Computed values

[r2SCAN+rVV10] PdAuBi6 (R-3): size of the Au NMR quadrupolar coupling C_Q = 142 MHz, highest-frequency Au NQR line = 71.1 MHz
[HSE06] LiV2Br8 (C2/m): largest unsigned sphere-projected magnetic moment among vanadium sites = 1.75 Bohr magnetons
[G0W0 from r2SCAN, plus r2SCAN's shift by spin-orbit coupling] CoSb3 (Im-3), on the r2SCAN structure: calculated smallest direct gap = 0.59 eV [experiment: band gap 0.03 eV (skutterudite, ultraviolet photoemission spectroscopy)]
[HSE06+SOC] hafnium diphosphide (Pnma): intrinsic thermopower at 900 K = 1 μV/K
[HSE06+SOC] Bi2Ge3S6 (R3m): undoped electrical conductivity over relaxation time along the c axis at 300 K = 7.9 ×10¹⁸ per Ω m s, undoped electrical conductivity over relaxation time along the c axis at 600 K = 7.9 ×10¹⁸ per Ω m s, undoped electrical conductivity over relaxation time along the c axis at 900 K = 8.2 ×10¹⁸ per Ω m s
[r2SCAN+rVV10] MnIrSb6 (C2/m): manganese electric field gradient (V_zz) = -0.62 ×10²¹ V/m², iridium electric field gradient (V_zz) = -2.72 ×10²¹ V/m², EFG asymmetry parameter η at the Ir site = 0.77
[r2SCAN] AuHf4N3 (P6_3/mmc), 197Au nuclear gamma resonance (NGR) spectrum: Au quadrupole splitting = -5.53 mm/s, gold electric field gradient (V_zz) = -52.1 ×10²¹ V/m², EFG asymmetry parameter η at the Au site = 0.00
[r2SCAN with HSE06 band edges] 3C-silicon carbide (F-43m), substitutional tungsten on the silicon site: ε(+/2+) − E_v = 1.30 eV, E_c − ε(+/2+) = 0.93 eV